DFT results

Calculations on Mo2OF8 (C2/m) with r2SCAN+rVV10 (remark: doubtful: the cells may be in different spin or electronic states, so their differences needn't come from the stated change) yield a formation enthalpy of -2.62 eV/atom. Calculations on TcCsF₆ (Fm-3m) with AM05 yield a formation enthalpy of -2.36 eV/atom. Calculations on BiScSr₂O₆ (R-3) with MACE-MPA-0+D3(BJ) (machine-learned potential) yield an atomic volume of 14.1 Å³ per atom. With PET-MAD-S 1.6+D3(BJ) (machine-learned potential), we obtain for CdZn₂MgS₂Se₂ (Pm) an atomic volume of 22.9 Å³ per atom. With SCAN+rVV10, we obtain for WSrCd₂O₆ (C2/m) a calculated Eg (direct) of 2.378 eV. With PET-OMat-S+D3(BJ) (machine-learned potential), we obtain for Au₂InAsSe₄ (P1) a compression modulus of 28 GPa. With DFT (r2SCAN), we obtain for 2H-GaAs (under biaxial strain of -0.5% in the (11-20) plane) a 300 K lattice thermal conductivity (LTC) transverse to the c axis of 39.80 W/mK. In experiments on unstrained GaAs (zincblende, F-43m), the thermal conductivity is 45 W/(m K) (300 K). Calculations on ZnLi₂GeTe₂Se₂ (P1) with vdW-DF-C09 yield an atomic volume of 26.6 Å³ per atom. Calculations on CaGe₂Zn₂ (I4/mmm) with r2SCAN+SOC yield a D(E) averaged from about 0.2 eV below to about 0.2 eV above EF of 0.236 states/eV per atom. With DFT (r2SCAN), we obtain for VAg₂KO₄ (I-42m) (under 2.5 GPa) a lowest optical phonon frequency at Γ (imaginary shown as negative) of 19.74 cm⁻¹, a one-third of the trace of the high-frequency dielectric tensor of 4.686 and a directionally averaged long-wavelength refractive index of 2.165. Calculations on Y3LuO8 (Cm) with DFT (r2SCAN) yield an average distance between Y and its 7 nearest neighbours of 2.323 Å and an average distance between Lu and its 7 nearest neighbours of 2.293 Å. Calculations on BiSrNa₂F (P4/mmm) with AK13 yield a mh* (harmonic average over directions) of 0.340 m₀. Calculations on AlN (R3m) with DFT-PBEsol yield an atomic volume of 10.5 Å³ per atom. Experimentally, AlN (P63mc) has a volume of 10.43 Å³/atom (diffraction). Calculations on Zn₂Be₃S₃Se₂ (R3m) with DFT-PBEsol yield an atomic volume of 17.3 Å³ per atom. Calculations on S (P3₂21) with rVV10 (remark: doubtful: it relaxed to a cell whose proportions differ from the given one's by over 8%) yield an atomic volume of 23.9 Å³ per atom. Measurements on S (Fddd) find a volume of 25.32 Å³/atom (diffraction). Calculations on AsSeCl (C2/m) with rVV10 yield a lowest optical phonon frequency at Γ (imaginary shown as negative) of 62.05 cm⁻¹.